Compound & Symmetry & Theory & ΔH$_{f}$ [eV/atom] & lab value \\
\hline
tetragonal Ag$_{5}$Y$_{4}$La & P4/mmm & r2SCAN meta-GGA & -0.31 & - \\
tetragonal CuPt$_{2}$Tm & P4/mmm & r2SCAN meta-GGA & -0.97 & - \\
D019 InNi$_{3}$ & - & r²SCAN+rVV10 & -0.07 & formation enthalpy = -47.1 kJ/mol (at 298 K) \\
monoclinic AlK$_{3}$Se$_{3}$ & P2$_{1}$/c & r²SCAN+rVV10 & -1.39 & - \\
Sr8MgMn3Ge8O4S24 & I-4 & r2SCAN meta-GGA & -1.49 & - \\
rhombohedral Sc$_{2}$O & R-3m & r²SCAN+rVV10 & -2.09 & - \\
monoclinic AlCe$_{2}$Ge$_{6}$ & C2/m & r2SCAN meta-GGA & -0.49 & - \\
tetragonal InAuSe$_{2}$ & I-42m & r²SCAN+rVV10 & -0.43 & - \\